Computed values

orthorhombic CuTe
functional: DFT-LDA
average v<sub>F</sub>: 7.730 10⁵ m/s

Mg<sub>2</sub>ZrTiO<sub>6</sub> (C2/m)
functional: DFT (PBEsol)
m<sub>h</sub>* (harmonic average over directions): 1.051 m_0
shear modulus (VRH average): 91.43 GPa
Young's modulus (Voigt–Reuss–Hill average): 236.7 GPa
Poisson's ratio (Hill): 0.294
isotropic aggregate V<sub>P</sub>: 8.524 km/s

BaZn<sub>2</sub>MgSi<sub>2</sub>O<sub>8</sub> (P-3)
functional: DFT (PBEsol)
incompressibility: 122 GPa

MgB<sub>2</sub>GeN<sub>4</sub> (I-42m)
functional: DFT (r2SCAN)
remark: without LO-TO splitting
top zone-centre optical mode: 938 1/cm

Ti<sub>2</sub>CuPd<sub>5</sub> (I4/mmm), (001) in-plane biaxial strain of -2.4%
functional: DFT (PBEsol)
remark: doubtful: two programs disagree under PBEsol
magnetization M: 0.12 μB per atom

Cu<sub>2</sub>HgSnSe<sub>2</sub>STe (Cm)
functional: hybrid DFT (HSE06)
cell volume per atom: 25.3 Å3/atom

BaRa<sub>2</sub>PbF<sub>8</sub> (P4/mmm)
functional: DFT (PBEsol)
m<sub>e</sub>*: 1.04 m_0

rock salt ScN
functional: DFT (PBEsol)
cell volume per atom: 11.1 Å3/atom
measured: volume 10.94 Å³/atom (diffraction)

ScGa<sub>2</sub>AlN<sub>4</sub> (Amm2)
functional: mBEEF
m<sub>h</sub>* (harmonic average over directions): 1.646 m_0

Al<sub>4</sub>GaSb<sub>4</sub>As (Imm2)
functional: vdW-DF-cx
theoretical E<sub>g</sub> (direct): 0.727 eV

Mo<sub>4</sub>As<sub>7</sub>P (P3m1)
functional: DFT (PBEsol)
cell volume per atom: 18.1 Å3/atom

Ti<sub>2</sub>TaMo<sub>3</sub> (Cmmm), +2% uniaxial strain parallel to [100]
functional: hybrid DFT (HSE06)
cell volume per atom: 15.9 Å3/atom